When zincblende InP is calculated with HSE06 hybrid DFT, the volume is 25.7 Å³ per atom. In the lab, it shows a volume of 25.41 Å³/atom (diffraction).
We ran r²SCAN+SOC on Nb3B4 (Immm) (-2.4% biaxial strain in the (100) plane) and found that its volume is 10.1 Å³ per atom. When unstrained Nb3B4 (Immm) is measured, the volume is 10.97 Å³/atom (diffraction).
We ran rVV10 on CdSbO2F (P21/m) (+0.5% biaxial strain in the (100) plane) and found that its volume is 16.1 Å³ per atom.
When Au2Al (C2/m) is calculated with PET-MAD-S 1.6 (machine-learned potential), the volume is 17.2 Å³ per atom.
When LiMgAs (F-43m) is calculated with DFT (PBEsol), the volume is 19.4 Å³ per atom.
When CaSnSSe (Pmm2) is calculated with DFT (PBEsol), the volume is 24.6 Å³ per atom.
We ran r²SCAN+rVV10 on GeSiC2 (P-6m2) and found that its volume is 15.1 Å³ per atom.
We ran r2SCAN meta-GGA on MgCd2Ir2Ag (I4mm) and found that its volume is 16.7 Å³ per atom.